[GGA-PBEsol] fcc nickel: density of electronic states g(E) within roughly 0.4 eV on either side of the Fermi level = 1.522 states/eV per atom, spin polarization near the Fermi level = -65.23 %, largest atomic spin magnetic moment = 0.654 μB; vs experiment: ordered moment = 0.62 μB (for Ni, neutron scattering)
[r²SCAN] trigonal TaW2MoN4 [P-3m1], Bi on the Ta site, substituted fraction x = 1/4: density of electronic states g(E) within roughly 0.4 eV on either side of the Fermi level = 0.418 states/eV per atom
[GGA-PBEsol] C40 TaSi2 [P6422], Ge substituting for Si, 16.7% Ge: density of electronic states g(E) within roughly 0.4 eV on either side of the Fermi level = 0.301 states/eV per atom
[r²SCAN] W2MoReSeS7, two-dimensional crystal (remark: doubtful): density of electronic states g(E) within roughly 0.4 eV on either side of the Fermi level = 0.262 states/eV per atom, spin polarization near the Fermi level = 50.04 %
[revPBE] monoclinic ZrTiGe2Si2 [C2]: density of electronic states g(E) within roughly 0.4 eV on either side of the Fermi level = 0.345 states/eV per atom
[GGA-PBE] rock salt hafnium monocarbide [Fm-3m], Zr on the Hf site, substituted fraction x = 1/16: density of electronic states g(E) within roughly 0.4 eV on either side of the Fermi level = 0.142 states/eV per atom
[r²SCAN] Ti2ZrS3Se3 [P3m1], As substituting for Se (site 1 of 3), 8.33% As: density of electronic states g(E) within roughly 0.4 eV on either side of the Fermi level = 0.257 states/eV per atom
[GGA-PBE] monoclinic Sr2Pd2In [C2/c], Ag on the Pd site, x_Ag = 8.33%: density of electronic states g(E) within roughly 0.4 eV on either side of the Fermi level = 0.496 states/eV per atom
[AM05] hexagonal Ti3Cr2MoN6 [P-6] (remark: doubtful): density of electronic states g(E) within roughly 0.4 eV on either side of the Fermi level = 0.367 states/eV per atom, spin polarization near the Fermi level = 5.40 %
[GGA-PBE] monoclinic WGeSi [C2/m]: density of electronic states g(E) within roughly 0.4 eV on either side of the Fermi level = 0.193 states/eV per atom
[LDA] monoclinic CuAl6 [C2/m], neutral Al vacancy (next to 11 Al and 1 Cu), supercell of 28 atoms: density of electronic states g(E) within roughly 0.4 eV on either side of the Fermi level = 0.387 states/eV per atom
[LAK] rhombohedral GdY2Fe9 [R3m]: density of electronic states g(E) within roughly 0.4 eV on either side of the Fermi level = 0.727 states/eV per atom, spin polarization near the Fermi level = -58.03 %, largest atomic spin magnetic moment = 6.327 μB
[r²SCAN] zinc-blende GaBi [F-43m]: density of electronic states g(E) within roughly 0.4 eV on either side of the Fermi level = 0.078 states/eV per atom
[GGA-PBEsol] trigonal Pd6GeSi2 [P31m], Au on the Pd site (11-fold site), substituted fraction x = 1/18: density of electronic states g(E) within roughly 0.4 eV on either side of the Fermi level = 0.177 states/eV per atom
[GGA-PBE] hexagonal close-packed lithium metal, neutral vacancy, supercell of 48 atoms: density of electronic states g(E) within roughly 0.4 eV on either side of the Fermi level = 0.442 states/eV per atom
[r²SCAN] monoclinic NbSiC2 [Cm]: density of electronic states g(E) within roughly 0.4 eV on either side of the Fermi level = 0.318 states/eV per atom